Calculated properties

Compound & Symmetry & Case & Method & Result & measured \\
\hline
ditellurium pentoxide & No. 4 & - & AMSET without the carriers' screening of phonons (r²SCAN's bands fitted to HSE06's, with spin-orbit coupling) & μ$_n$ at 600 K from AMSET 4 cm2/V·s; (S²σ)_max (n-type, T = 600 K, AMSET) 1.8 μW/(cm K²); n-type Seebeck coefficient S (10¹⁹ cm⁻³, 600 K, AMSET) -368 uV/K; peak n-type ZT at 600 K with an assumed lattice thermal conductivity 0.10; μ$_e$ (AMSET, 600 K, second-best axis) 2 cm2/V·s; intrinsic electron–polar-phonon scattering rate at 600 K 398.4 per ps & - \\
wurtsalt ZrZnN$_2$ & - & temperature: 300 & HSE06 & HSE06 BTE lattice thermal conductivity κ$_L$ in the best-conducting direction at room temperature 9.47 W/(m·K); isotopically pure mean κ$_L$ at room temperature (HSE06, BTE) 9.49 W/(m·K); τ$_{4ph}$⁻¹/τ$_{tot}$⁻¹ for heat-carrying phonons at room temperature (HSE06, Boltzmann equation) 9.0 %; κ-weighted median phonon MFP (HSE06, BTE, 300 K) 23.1 nm; HSE06 lattice thermal conductivity in the a direction at room temperature from the phonon BTE 9.47 W/(m·K); HSE06 phonon thermal conductivity in the b direction at room temperature from Boltzmann transport theory 9.47 W/(m·K) & - \\
VTeI & No. 119 & - & r²SCAN & bulk modulus B$_0$ 29 GPa & - \\
rock-salt scandium mononitride & No. 225 & wavelength: 355, thickness: 2000, diameter: 80, bias: 5, gap: HSE06, bands: semilocal & a photodiode's simulation (drift-diffusion, with HSE06's gap and AMSET on r²SCAN's bands) & quantum efficiency at a wavelength of 355 nm 100 % & - \\
Ti2SnO6 & P-31m & - & HSE06 & calculated direct gap E$_g$^dir 4.03 eV; volumetric mass density 5.37 g/cm³; E$_{compound}$ − E$_{competing}$ phases 61 meV per atom & - \\
ordered Mg$_{0.2}$Zn$_{0.8}$Te & No. 156 & - & r²SCAN & maximum directional lattice thermal conductivity at room temperature from the Boltzmann transport equation with r2SCAN 11.75 W/(m·K) & - \\
Cu$_3$AlSe$_4$ (copper aluminum selenide) & No. 121 & - & r²SCAN & magnetic moment per atom 0.0 μB/atom & - \\
β-tellurium trioxide (02$\bar{2}$1) surface & - & - & r²SCAN+rVV10 & surface energy σ 1.7 J/m2 & - \\
HfZr9In2 & P4/mmm & - & Eliashberg theory (on r²SCAN's linear response, with PBEsol's spin-orbit correction) & coherence length ξ of the defect-free superconductor from r2SCAN, with any correction for spin-orbit interaction 144 nm; λ⟨ω²⟩ (r2SCAN, with any SOC correction) 126 meV²; logarithmic average phonon frequency ω$_{log}$ in r2SCAN, including any spin-orbit correction 13.0 meV & - \\
Ca3GeN3 & R-3 & - & r²SCAN & κ$_L$ along a at room temperature (BTE, r2SCAN) 7.14 W/(m·K); κ$_{lat}$,b (300 K, BTE, r2SCAN) 7.14 W/(m·K); lattice contribution to the c-axis thermal conductivity at room temperature from Boltzmann transport theory at the r2SCAN level 6.43 W/(m·K); Λ at κ$_{cum}$/κ$_L$ = 0.5 (r2SCAN phonon BTE, 300 K) 49.6 nm; κ$_L$ (avg., isotopically pure, 300 K, r2SCAN-BTE) 6.98 W/(m·K); four-phonon (4ph) share of scattering among the phonons responsible for heat transport at room temperature from the Peierls–Boltzmann equation in r2SCAN 4.0 % & - \\
Ca13Pr2 & P-1 & - & r²SCAN & volumetric mass density 2.10 g/cm³; E$_{compound}$ − E$_{competing}$ phases 30 meV per atom; N(E$_F$) 0.90 per eV per atom & - \\
Zn$_2$Si$_2$As$_3$P & No. 5 & - & ensemble Monte Carlo (on r²SCAN's valleys corrected by HSE06) & drift velocity of electrons in an electric field of 100 kV/cm 0.87 10⁷ cm/s & - \\
Ni$_2$Zn$_3$Si (nickel zinc silicide) & No. 227 & - & r²SCAN & volume per atom 12 Å³/atom & - \\
In$_4$Ba$_5$Te$_4$S$_7$ & No. 44 & - & HSE06 & calculated band gap E$_g$ 2.0 eV & band gap 2.13 eV (optical absorption edge) \\
Pt2InGa & P21/m & - & r²SCAN & mean imaginary relative permittivity ε″ due to interband transitions in the 800–2500 nm range 18.9; volume-normalized absorption cross-section of a small spherical particle in water, averaged over λ = 700–1350 nm 7.0 μm² per μm³; volume-normalized absorption cross-section of a small spherical particle in water, averaged over λ = 400–700 nm 16.3 μm² per μm³ & - \\
Ti6CN2 & P42/mnm & - & r²SCAN & formation enthalpy -1.2 eV per atom & - \\